{"formula": "fluorite-type silicon dioxide", "sg": "#225", "xc": "PET-OMAD-S (machine-learned potential)", "V/N [Å³ per atom]": 7.8, "lab value": "SiO2 (P3221): volume 12.55 Å³/atom (diffraction)"}
{"formula": "ZnPbSn₂P₃Sb", "sg": "#1", "xc": "DFT-LDA", "V/N [Å³ per atom]": 25.9}
{"formula": "HfTaNb intermetallic", "sg": "#156", "xc": "GGA-PBEsol", "remark": "without LO-TO splitting", "highest-frequency Γ mode without LO–TO splitting [1/cm]": 141}
{"formula": "GeSi₈C", "sg": "#160", "case": "P = 8 GPa", "xc": "HSE", "V/N [Å³ per atom]": 17.1}
{"formula": "lanthanum nickel germanide LaNiGe", "sg": "#187", "xc": "PET-OMat-S (machine-learned potential)", "V/N [Å³ per atom]": 21.3}
{"formula": "SiSbSe₃", "sg": "#148", "xc": "optB88-vdW", "enthalpy of formation [eV atom⁻¹]": -0.37}
{"formula": "MoPt₆Zn intermetallic", "sg": "#123", "xc": "GGA-PBEsol", "calculated band gap E_g [eV]": 0.00}
{"formula": "In₃GaP₃Sb", "sg": "#160", "case": "under uniaxial strain of -3% in the [1-100] direction", "xc": "HSE", "calculated band gap E_g [eV]": 0.59}